1. Ca2SnO4 in Pbam, temperature: 300: Boltzmann equation in the hybrid HSE06 mean lattice thermal conductivity at 300 K by the Boltzmann equation in HSE06 10.68 W/(m K), lattice thermal conductivity in its worst direction at 300 K by the Boltzmann equation in HSE06 7.95 W/(m K), ratio of the best direction's lattice thermal conductivity to the worst's at 300 K by the Boltzmann equation in HSE06 2.00, mean width of the phonons, as a share of their frequency, at 300 K by the Boltzmann equation in HSE06 1.57 %, share of the lattice thermal conductivity that is tunnelling between modes at 300 K by the Boltzmann equation in HSE06 3.75 %
2. AsGeLaNi₂ in No. 107: r2SCAN formation energy -0.82 eV per atom
3. O₂P₂S₆Sr₃ in No. 12: r²SCAN, without spin-orbit coupling, over all directions electron effective mass 0.74 electron masses
4. YCuSn2 in Cmcm: r²SCAN, for the best-conducting or the mean polarisation energy of the lowest plasmon for the best-conducting or the mean polarisation 13.65 eV
5. rhombohedral Al₄C₃, gap: HSE06, wavelength: 248, period: 100, width: 30, height: 300: r²SCAN with the gap of HSE06, with independent particles film's refractive index n at 248 nm 3.81, film's extinction coefficient k at 248 nm 0.71
6. Y₃Rh intermetallic in No. 62, (0 3 1) face: r2SCAN surface energy 1.04 J/m²
7. GeO₈Ti₃ in No. 21: HSE06 volume 11.1 Å³ per atom
8. LaGaBiSb (lanthanum gallium bismuth antimonide) in No. 20, (1 3 1) face: r²SCAN+rVV10 surface energy 0.76 J/m²
9. TiNbB (titanium niobium boride) in No. 63: anisotropic Eliashberg theory in PBEsol superconducting temperature by anisotropic Eliashberg theory 4.8 K
10. Er₃InN (erbium indium nitride) in No. 221: r2SCAN least plasma energy over polarisations 3.33 eV, ratio of the second-greatest to the greatest of the three principal plasma energies 1, share of sunlight that a flat surface absorbs 52 %, transmittance of daylight through a film 200 nm thick 0.00 %, plasmonic quality −ε1/ε2 at 555 nm 0.00, reflectance at 555 nm 54 %
11. Cs₄BaI₅ (cesium barium iodide) in No. 87: r2SCAN bulk modulus 10 GPa
12. KYW₂O₈ (potassium yttrium tungsten oxide) in No. 12: r2SCAN calculated Kane energy of the transition across the least direct gap 0.07 eV
13. Y2Zn2Te in P-6m2, wavelength: 633, thickness: 10: r²SCAN+rVV10 yellowness b* -7, chroma C* 11, share of sunlight that a flat surface absorbs 53 %, transmittance of daylight through a film 10 nm thick 58 %, width of the hyperbolic range of photon energy 0.00 eV, contrast of the reflectance between polarisations at 633 nm 21 points
14. Ca₃CdO₄ (calcium cadmium oxide) in No. 65: AMSET without the carriers' screening of phonons (r²SCAN's bands fitted to HSE06's, with spin-orbit coupling) mobility of electrons at 900 K by AMSET 10 cm²/(V s), peak power factor with electrons at 900 K by AMSET 2.1 μW/(cm K²), Seebeck coefficient with 10¹⁹ electrons per cm³ at 900 K by AMSET -288 μV/K, peak figure of merit with electrons at 900 K for an assumed lattice 0.16, mobility of electrons at 900 K by AMSET along the second-best axis 10 cm²/(V s), rate at which polar phonons scatter electrons in the pure crystal at 900 K 421.7 per ps
15. Cu₂Te₃ (copper telluride) in No. 51: r2SCAN magnetic moment 0.00 μB per atom
16. LuMoO₄ (lutetium molybdenum oxide) in No. 2: r2SCAN volume 12.5 Å³ per atom
17. MgAl₂O₄ (magnesium aluminum oxide) in No. 160: r2SCAN bulk modulus 201 GPa; vs experiment: MgAl2O4 (Fd-3m): bulk modulus = 197 GPa (polycrystal, 294 K, impulse excitation)
18. Li₄Fe(As₃O₉)₂·4H₂O in No. 2, temperature: 300: HSE06 (remark: without scattering by spins) lattice thermal conductivity in its best direction at 300 K by the Boltzmann equation in HSE06 1.26 W/(m K), mean lattice thermal conductivity with one isotope of each element at 300 K by the Boltzmann equation in HSE06 1.14 W/(m K), lattice thermal conductivity along a at 300 K by the Boltzmann equation in HSE06 1.07 W/(m K), lattice thermal conductivity along b at 300 K by the Boltzmann equation in HSE06 1.20 W/(m K), lattice thermal conductivity along c at 300 K by the Boltzmann equation in HSE06 1.11 W/(m K)
19. Ba12Pd5Cu in C2/m: r2SCAN product of λ and the phonons' mean square energy 10.3 meV², logarithmic mean energy of the phonons that couple in r2SCAN 5.6 meV
20. EuDyCuS₃ (europium dysprosium copper sulfide) in No. 62: r²SCAN+rVV10 bulk modulus 65 GPa
21. Sc2NiSi in P21/m: r²SCAN+rVV10, from the optical spectrum plasma energy of the free electrons 1.90 eV
22. rock-salt BaO in Fm-3m: DD-r²SCANH with spin-orbit coupling calculated band gap 4.29 eV; vs experiment: band gap = 3.9 eV
23. Ga2Se5 in C2/m: r2SCAN density 4.79 g/cm³, energy above competing phases 36 meV/atom, cohesive energy 3.08 eV/atom
24. ILa₅SbTe₃ in No. 107: r²SCAN+rVV10 density 6.50 g/cm³, energy above competing phases 31 meV/atom, cohesive energy 4.95 eV/atom, states at Fermi level 0.64 per eV per atom